calcium-ferrite-type CaGa2O4 / HSE06 / calculated bandgap energy 5.1 eV
tetragonal TiTaC2 (No. 141) / r²SCAN / calculated bandgap energy 0.0 eV
tetragonal CuGa3P2Se2 (No. 115) / r²SCAN / calculated bandgap energy 0.8 eV
tetragonal Zr2N (No. 136) / r²SCAN / calculated bandgap energy 0.0 eV
Pb3V2O8 (R-3m) / HSE06 / calculated bandgap energy 4.3 eV
InGa4As4P (R3m) / HSE06 / calculated bandgap energy 1.3 eV
tetragonal BaCdSbF (No. 129) / HSE06 / calculated bandgap energy 0.9 eV
tetragonal Li2ThPt2 (No. 139) / r²SCAN / calculated bandgap energy 0.0 eV
orthorhombic NaCdAlF6 (No. 62) / DD-r²SCANH with spin-orbit coupling / calculated bandgap energy 11.0 eV
orthorhombic MgSc2O4 (No. 62) / DD-RSH-CAM / calculated bandgap energy 7.3 eV
orthorhombic CdGaON (No. 29) / HSE06 / calculated bandgap energy 1.7 eV
B8 BeSe / r²SCAN / calculated bandgap energy 0.8 eV; vs experiment: BeSe (F-43m): band gap = 4.2 eV
InAl3Sb4 (P-43m) / HSE06 / calculated bandgap energy 1.5 eV
tetragonal MgMn2O4 (No. 141) / r²SCAN+rVV10 / calculated bandgap energy 1.4 eV
monoclinic Nb6C5 (No. 12) / r²SCAN / calculated bandgap energy 0.0 eV; vs experiment: Nb6C5 (phase not stated): band gap = 0 eV (a metal, no gap)
Y3SbO7 (Cmcm) / HSE06 / calculated bandgap energy 4.9 eV
cubic ordered ZnTe0.125Se0.875 (No. 216) / HSE06 / calculated bandgap energy 2.1 eV
WSi (P4/nmm) / r²SCAN / calculated bandgap energy 0.0 eV
monoclinic Sn(SeO3)2 (No. 14), start: r²SCAN / GW (G₀W₀@r²SCAN) / calculated bandgap energy 6.0 eV
hexagonal ZnTiO3 / r²SCAN+rVV10 / calculated bandgap energy 3.5 eV; vs experiment: band gap = 3.1 eV
cubic double perovskite Ba2YNbO6 / HSE06 / calculated bandgap energy 4.5 eV; vs experiment: band gap = 3.8 eV (powder, diffuse reflectance)
tetragonal TlLaF4 (No. 123) / r²SCAN / calculated bandgap energy 4.3 eV
orthorhombic SrGa2Si2O8 (No. 62) / HSE06 / calculated bandgap energy 5.9 eV
chalcopyrite MgSnAs2 (No. 122) / an optimally tuned hybrid with spin-orbit coupling / calculated bandgap energy 1.3 eV
orthorhombic Pt3Si (No. 62) / r²SCAN / calculated bandgap energy 0.0 eV
Ca2(O2)F2 (C2/m) / HSE06 / calculated bandgap energy 5.8 eV
tetragonal Ba2HfO4 (No. 139) / HSE06 / calculated bandgap energy 4.8 eV
orthorhombic ZnAlAsSe (No. 31) / HSE06 / calculated bandgap energy 2.5 eV
trigonal Ca2SF2 (No. 164) / an optimally tuned hybrid / calculated bandgap energy 6.2 eV
hexagonal ScAlCO (No. 186) / r²SCAN / calculated bandgap energy 1.5 eV
SrZn2O3 (Immm) / r²SCAN / calculated bandgap energy 1.9 eV
orthorhombic MgBe2Te3 (No. 36) / G0W0 with spin-orbit coupling / calculated bandgap energy 3.5 eV